Computed values

Formula	Symmetry	Case	Theory	Remark	Vacuum work function [eV]	expt.
D024 TiPt3	P63/mmc	(0001) surface, 15.7 Å film	optB86b-vdW	-	5.43	TiPt3 (Pm-3m): work function = 5.02 eV (single crystal, (111) face, ultraviolet photoelectron spectroscopy)
TiRhGe	P63/mmc	(10-10) surface, 11.2 Å film	r²SCAN+D3(BJ)	-	4.89	-
SrMg2PtSi(100) surface	I4mm, No. 107	slab thickness = 6.6 Å	DFT-HSE06	-	3.41	-
MgRuAs(10-10) surface	P-62m, No. 189	slab thickness = 11.6 Å	DFT-PBEsol	-	4.23	-
Ti2Nb2CN3(110) surface	P4/mmm, No. 123	slab thickness = 6.5 Å	HISS	-	2.79	-
TiPd4Ni3Ge4(001) surface	P-42m, No. 111	slab thickness = 19.2 Å	DFT-r2SCAN	doubtful	4.62	-
NbCoTe2	Cmce, No. 64	atomically thin sheet, 2 ML	rVV10	-	4.57	-
W3MoC4(100) surface	Imm2, No. 44	slab thickness = 4.3 Å	MVS	-	4.47	-
Y2ScRh3(110) surface	P4/mmm, No. 123	slab thickness = 9.3 Å	MS1	-	3.62	-
Ti5Sn	-	(100)-oriented film, ≈8 Å thick, Ti → Hf substitution at the outermost Ti sites	DFT-PBEsol	-	4.25	-
Pd4SiP(110) surface	I4_1/amd, No. 141	slab thickness = 4.0 Å	MS-PBEl	-	4.76	-
Zr2MnRh	-	(110)-oriented film, ≈11 Å thick, Mn → Ni substitution at the outermost Mn sites	EV93	-	3.38	-